Crystal & Space group & Case & Functional & Remark & Result & experimental value \\
\hline
YScInN$_3$ & Imm2 & -1.5% (001) biaxial strain, out-of-plane dimension fixed & HSE & - & theoretical energy gap 2.2 eV & - \\
KNaMg2Si4O10F2 & C2/m & -4.5% uniaxial strain along [100] & GGA-PBEsol & without LO-TO splitting & highest phonon wavenumber at q = 0 (without LO–TO splitting) 1128 cm^-1 & - \\
Ba4PI2Br3 & Cm & - & EV93 & doubtful & harmonic average of the effective mass of holes over crystal directions 3.545 m_0 & - \\
Ti2RhPtGe2 & P-6m2 & - & GGA-PBEsol & - & second-order elastic constant C$_{33}$ 242.6 GPa; second-order elastic constant C$_{44}$ 35.71 GPa; Poisson's ratio ν$_H$ in the Hill approximation 0.361; v$_L$ (polycrystal) 5.117 km s⁻¹; transverse wave speed c$_T$ in a polycrystalline solid 2.389 km s⁻¹; θ$_D$^el 326.9 K & - \\
MgZn2SSe2 & I-4m2 & - & PBEsol+D3 & - & CBM effective mass 0.15 m_0 & - \\
MgHf2Ti & P4/mmm & - & r²SCAN & - & cell length a 3.011 Å; cell length c 9.272 Å; volumetric mass density 8.475 g/cm^3; mean nearest-neighbor separation 2.983 Å & - \\
Cs2PuCl6 & P-3m1 & - & PET-OMat-S (machine-learned potential) & - & cell volume per atom 35 A^3/atom & volume = 32.26 Å³/atom (diffraction) \\
TiCu$_2$Si & P4/mmm & - & r²SCAN & - & resistivity–mean free path product in the basal plane 11.23 10⁻¹⁶ Ω m²; product of resistivity and electron mean free path along the c direction 10.06 10⁻¹⁶ Ω m² & - \\
LiTaRuSi & F-43m & - & r²SCAN & - & theoretical energy gap 0.7 eV & - \\
Na$_2$MoBr$_6$ & R$\bar{3}$ & -4.5% strain applied along the [11$\bar{2}$0] axis & rVV10 & - & cell volume per atom 28 A^3/atom & - \\
CoCuAl$_2$ & P4/mmm & using the TiCuAl$_2$ cell parameters & PBEsol+SOC & - & density of states within about 0.2 eV of the Fermi energy 0.668 states/eV per atom; maximum spin magnetic moment on a single atom 0.383 Bohr magnetons; maximum absolute site-resolved orbital moment m$_{orb}$ 0.039 Bohr magnetons & - \\
NiPtBr$_6$ & R$\bar{3}$ & - & r²SCAN & not the ground state & cell volume per atom 25 A^3/atom & - \\